At the rev-vdW-DF2 level, NbTi2N3 in Pmmn shows a DOS near EF (about ±0.4 eV) of 0.441 states/eV per atom and an energy relative to the Pmmm ordering of -4.307 meV/atom.

At the hybrid DFT (HSE06) level, Cr2ScLaO6 in R3 (under 5 GPa pressure) shows a calculated VBM–CBM gap of 4.54 eV.

At the MACE-MPA-0 (machine-learned potential) level, CSiO4 in P-6m2 (remark: without LO-TO splitting) shows an ω_max(Γ) of 1308 1/cm.

At the SCAN level, B20 RuGe shows a calculated VBM–CBM gap of 0.22 eV. As measured, it has a band gap of 0.15 eV (B20 cubic, ceramic, electrical resistivity).

According to PET-OMat-S (machine-learned potential), antiferrodistortive TiSrO3 has an average volume per atom of 12.2 Å^3/atom. Experimentally, it has a volume of 11.84 Å³/atom (diffraction).

According to DFT (PBEsol), costibite CoSbS in Pmn21 (under 5 GPa pressure) has an average volume per atom of 15.9 Å^3/atom. In the lab, CoSbS (Pmn21) at ambient pressure shows a volume of 17.15 Å³/atom (diffraction).

At the PET-MAD-S 1.6 (machine-learned potential) level, NbHfSi4 in Amm2 shows a lowest zone-center optical phonon frequency (negative if imaginary) of 115.4 1/cm.

At the PBE+D3 level, BiIn2F in P4/nmm (biaxial ε∥ = -1.6%, (001) plane) shows a DOS near EF (about ±0.2 eV) of 0.254 states/eV per atom.

According to DFT (PBEsol), Nb3W in Pmma has a DOS near EF (about ±0.2 eV) of 1.047 states/eV per atom, a GH of 44.29 GPa and a Young's modulus (Voigt–Reuss–Hill average) of 124.2 GPa.

According to SCAN, Fe3Pd3CoMn in Pmm2 has a DOS near EF (about ±0.2 eV) of 0.627 states/eV per atom, a spin polarization near EF of -53.14 % and a max. atomic spin moment ms of 3.973 μB.

At the RPBE level, FeSe in Fm-3m (remark: not the ground state; doubtful: it includes the strain energy of another functional's geometry) shows a relative energy E_rel (reference: P63/mmc structure) of 136.0 meV/atom.

According to HSEsol, Sn4SSe4Te3 in Pm has a calculated VBM–CBM gap of 0.00 eV.

At the HSEsol level, HgLiPO4 in Pnma shows a calculated VBM–CBM gap of 3.17 eV.

According to PET-OMat-S+D3(BJ) (machine-learned potential), In2SeS in P-6m2 (-0.75% biaxial strain in the (0001) plane) has a strain energy Es of 0.902 meV/atom and an average in-plane stress (tensile positive) of -0.706 GPa.

According to DFT (r2SCAN), Hf2SrSnO6 in Amm2 has an average volume per atom of 14.2 Å^3/atom.

According to PET-MAD-S 1.6 (machine-learned potential), InAu4Ge in P-6m2 has an E_f of 0.07 eV/atom.